Calculated properties

At the r2SCAN meta-GGA level, Ti$_3$GaC$_2$ MAX phase shows an average volume per atom of 12 Å³ per atom.

At the vdW-DF-cx level, TaTe$_5$ in Cmcm shows an average volume per atom of 30 Å³ per atom.

At the r²SCAN+rVV10 level, HgAu2SnS4 in I-42m shows an average volume per atom of 24 Å³ per atom.

According to r2SCAN meta-GGA, CoPd in Cmcm has an average volume per atom of 13 Å³ per atom.

According to r2SCAN meta-GGA, cubic LaAlO$_3$ has an average volume per atom of 11 Å³ per atom. As measured, it has a volume of 11.11 Å³/atom (diffraction).

According to r²SCAN+U, Sr$_2$CoTeO$_6$ in R-3 has an average volume per atom of 13 Å³ per atom.

According to r²SCAN+rVV10, Dy$_2$Se$_2$S in Pnma has an average volume per atom of 23 Å³ per atom.

At the HSE06 hybrid DFT level, CuBe2GaS4 in I-42m shows an average volume per atom of 17 Å³ per atom.

At the r2SCAN meta-GGA level, Ca2Zn5Ge in P21/m shows an average volume per atom of 19 Å³ per atom.

At the r2SCAN meta-GGA level, kotoite-type Mn$_3$(BO$_3$)$_2$ shows an average volume per atom of 10 Å³ per atom. When it is measured, the volume is 10.35 Å³/atom (diffraction).

At the r2SCAN meta-GGA level, Pr$_2$Cu$_7$Al$_3$ in P2/m shows an average volume per atom of 16 Å³ per atom.

According to r²SCAN+rVV10, LiY$_3$Te$_4$ in R-3m has an average volume per atom of 29 Å³ per atom.

At the r²SCAN+U+rVV10 level, alpha-MnMoO$_4$ shows an average volume per atom of 14 Å³ per atom. When it is measured, the volume is 14.23 Å³/atom (diffraction).

At the r²SCAN+rVV10 level, GeF$_4$ in I-43m shows an average volume per atom of 15 Å³ per atom. As measured, GeF4 (I-43m) has a volume of 16.50 Å³/atom (diffraction).

At the r2SCAN meta-GGA level, Ti$_2$Mn$_3$Ge in P6$_3$/mmc shows an average volume per atom of 14 Å³ per atom.

According to r²SCAN+U, γ-Ti3O5 in C2/c has an average volume per atom of 11 Å³ per atom. When it is measured, the volume is 10.68 Å³/atom (300 K, diffraction).